SnRaK2Po4 (I-42m, #121) by r2SCAN+rVV10 => electron effective mass mn* (density of states) 0.33 m_0, conduction-band effective DOS at room temperature 4.7e+18 per cm³, energy separation to the next conduction band 1.63 eV, effective mass of a hole (m*h) 0.79 m_0, DOS effective mass m*_DOS (holes) 1.1 m_0, hole effective density of states (Nv) at room temperature 2.7e+19 per cm³
IrRh3Nb12 (Pmmm, #47) by r2SCAN meta-GGA => lightness in the CIE L*a*b* color space 85, CIELAB a* -2, yellowness (b*) 1, chroma C* 2
LaRbSiSe4 (P21/m, #11) by r2SCAN with spin–orbit coupling => magnitude of the valence-band spin splitting 0.00 meV, valence-band linear Rashba/Dresselhaus spin-splitting coefficient 0.00 eV Å, spin-orbit-induced spin splitting in the conduction band 0.00 meV, spin-splitting coefficient α for conduction electrons 0.00 eV Å
Zn4Ni5Nb (P4/mmm, #123) by r2SCAN meta-GGA => Nb 4d orbital occupancy per atom 4.4, Nb 4d-band center vs. EF (occupied states) -2.54 eV, Ni 3d orbital occupancy per atom 9.0, Ni 3d-band center vs. EF (occupied states) -1.91 eV, Zn 3d orbital occupancy per atom 10, Zn 3d-band center vs. EF (occupied states) -7.45 eV
AgPdMgLa (R3m, #160) by r2SCAN meta-GGA => interband ε2 at 0.5 eV 46, interband ε2 at 0.75 eV 29, interband ε2 at 1 eV 24, interband ε2 at 1.25 eV 22, interband ε2 at 1.5 eV 17, interband ε2 at 2 eV 9.9
Cu2Co2Ca3P4 (P-3m1, #164) by r2SCAN meta-GGA => Co 3d orbital occupancy per atom 7.9, Co 3d-band center vs. EF (occupied states) -2.03 eV, Cu 3d orbital occupancy per atom 9.8, Cu 3d-band center vs. EF (occupied states) -3.66 eV, P 3p orbital occupancy per atom 4.4, P 3p-band center vs. EF (occupied states) -3.62 eV
NpIn2RbI6 (R3, #146) by r2SCAN+U => mean Bader basin volume V_Bader of Rb 30.8 Å3, mean Bader basin volume V_Bader of In 34.2 Å3, mean Bader basin volume V_Bader of Np 24.1 Å3, mean Bader basin volume V_Bader of I 55.9 Å3
NiCuP2O7 (P-1, #2) by HSE06 hybrid DFT => calculated bandgap energy 3.9 eV
PuBa2RbI8 (P2/m, #10) by r2SCAN+U => mean Bader basin volume V_Bader of Rb 30.4 Å3, mean Bader basin volume V_Bader of Ba 30.8 Å3, mean Bader basin volume V_Bader of Pu 23.3 Å3, mean Bader basin volume V_Bader of I 59.5 Å3
Ca2BN2Cl (Pnma, #62) by HSE06 hybrid DFT => calculated bandgap energy 4.6 eV; vs lab value: band gap = 3.99 eV (powder, diffuse reflectance)
C11H9BrN4S (Pc) by r2SCAN+rVV10 => electron effective mass mn* (density of states) 6.6 m_0, conduction-band effective DOS at room temperature 4.3e+20 per cm³, energy separation to the next conduction band 0.00 eV, effective mass of a hole (m*h) 13 m_0, DOS effective mass m*_DOS (holes) 14 m_0, hole effective density of states (Nv) at room temperature 1.3e+21 per cm³
ZrPdBaSe3 (P21/m, #11) by r2SCAN+rVV10 => D(EF) 0.055 per eV per atom